rhombohedral TiTa in R-3m by DFT-r2SCAN -> cell volume per atom 18.0 Å³/atom
rhombohedral ordered Mg0.5Zn0.5SnO3 in R3 by DFT-PBE -> cell volume per atom 11.6 Å³/atom
CaTaFe4 in F-43m, +1% biaxial strain in the (001) plane by DFT-PBEsol -> cell volume per atom 13.7 Å³/atom
trigonal ordered Ga0.5Al0.5Sb in P3m1 by PET-OMat-S (machine-learned potential) -> cell volume per atom 30.2 Å³/atom
hexagonal WO3 in P6/mmm, +1% uniaxial strain along [11-20] by MACE-MPA-0 (machine-learned potential) -> cell volume per atom 15.8 Å³/atom [measured: unstrained WO3 (P6/mmm): volume 14.99 Å³/atom (diffraction)]
orthorhombic KNaMnO3 in Cmcm by PBE+U -> cell volume per atom 14.4 Å³/atom
rhombohedral Sn2CGe in R3m by SevenNet-0 (machine-learned potential) (remark: doubtful: it relaxed to a cell whose proportions differ from the given one's by over 8%) -> cell volume per atom 21.6 Å³/atom
Be2SeS in P-4m2 by DFT-PBE -> cell volume per atom 15.9 Å³/atom
rhombohedral ordered MgS0.5Se0.5 in R3m, at 3 GPa by DFT-PBE -> cell volume per atom 23.6 Å³/atom
trigonal ordered GaSe0.875S0.125 in P3m1, at 0.5 GPa by PET-OMAD-S+D3(BJ) (machine-learned potential) -> cell volume per atom 22.2 Å³/atom
tetragonal ordered Sc0.5In0.5N in P-4m2 by SCAN -> cell volume per atom 15.0 Å³/atom
tetragonal TiSiO4 in I41md by DFT-PBE -> cell volume per atom 9.3 Å³/atom